compound  space group  case  method  remark  result  experimental value
Ni3Sn4  C2/m, #12  shear strain of +4.5% between the [001] and [010] directions  PBEsol  -  calculated E_g 0.00 eV  unstrained Ni3Sn4 (C2/m): band gap = 0 eV (metallic, no gap)
Zr3ZnIn2  P4/mmm, #123  -  LDA  -  E_f -0.39 eV/atom  -
RuPtCuAl  F-43m, #216  -  MACE-MPA-0 (machine-learned potential)  -  V/N 14.1 Å^3/atom  -
NiTi  P-3  +2.25% shear strain between [0001] and [1-100]  MEAM (force field)  doubtful: this method may have relaxed the cell to another structure than the given one  E(ε) − E(0) 0.283 meV per atom; shearing stress 0.382 GPa  -
V2Se3  C2/m, #12  -  vdW-DF2  doubtful: the average over energy may be far from the value at the Fermi level itself, and can even change the other way  electronic density of states near the Fermi level (within about 0.2 eV) 0.419 states/eV per atom  -
Sn8S4SeTe3  C2/m, #12  uniaxially strained by -1% along [001]  r2SCAN  -  unit-cell edge length a 14.14 Å; lattice parameter b 4.292 Å; cell length c 14.71 Å; ρ_calc 5.809 g/cm3; mean distance to the closest neighbouring atom 2.929 Å; distance from sulfur to the closest atom in its first coordination shell 2.855 Å  -
MgZrIrIn  F-43m, #216  -  PBEsol  -  elastic stiffness c44 97.48 GPa; Poisson's ratio (Voigt–Reuss–Hill average) 0.335; longitudinal wave speed c_L in a polycrystal 4.612 km s⁻¹; polycrystalline transverse sound velocity 2.297 km s⁻¹; elastic Debye temperature θ_D 295.0 K  -
Nb5CN4  R-3m, #166  -  PBEsol  -  V/N 10.6 Å^3/atom  -
H4SnNBr3  R3, #146  -  r2SCAN  -  electron effective mass m* 0.54 m_0  -
Co3Zn2Ge  P-3m1, #164  -  PET-OMat-S (machine-learned potential)  -  V/N 11.8 Å^3/atom  -
SiO2  P6222  -2.4% uniaxial strain along [0001]  r2SCAN  -  V/N 13.6 Å^3/atom  unstrained SiO2 (P6222): volume = 13.23 Å³/atom (diffraction)
VB3  R-3m, #166  uniaxially strained by +1.6% along [1-100]  HSE06  -  electronic density of states near the Fermi level (within about 0.2 eV) 0.095 states/eV per atom  -
PtZn2Ge  P63/mmc, #194  -  HSE06  -  electronic density of states near the Fermi level (within about 0.2 eV) 0.150 states/eV per atom  -
Hf4PtPd  P4/mmm, #123  (001) in-plane biaxial strain of +1.5%, no out-of-plane cell relaxation  r2SCAN  -  mean distance to the closest neighbouring atom 2.893 Å; distance from hafnium to the closest atom in its first coordination shell 2.883 Å; longest Hf bond length in the first coordination shell 3.670 Å  -
Ca3LaNP2  Immm, #71  -  PBEsol  -  E_f -1.19 eV/atom  -
Hg2Cd6S7Se  P3m1, #156  -  PBEsol  -  V/N 25.4 Å^3/atom  -
Mg2RhAl3  R-3m  -  HSE06  without LO-TO splitting  ω_max(Γ) 467 cm⁻¹  -
Sb2O2Te  I4/mmm  -  SCAN+rVV10  -  V/N 18.3 Å^3/atom  -
L12 Fe3Ga  Pm-3m  spins parallel  LDA  -  magnetic moment 1.62 μB per atom  -
Cu2PbSeS2  Cc, #9  -  PET-OMAD-S (machine-learned potential)  -  E_f -0.23 eV/atom  -
Ga2S3  Cm  -  r2SCAN  -  electron effective mass m* 0.35 m_0  -
CdHgZnS3  P3m1, #156  -  r2SCAN  without LO-TO splitting  ω_max(Γ) 326 cm⁻¹  -
KZrTe2  R3m, #160  -  HSE06  without LO-TO splitting  ω_max(Γ) 228 cm⁻¹  -
CsHgN3O6  R3, #146  (0001) in-plane biaxial strain of -4.5%, no out-of-plane cell relaxation  WC  doubtful  directionally averaged hole effective mass (harmonic mean) 1.233 m_0  -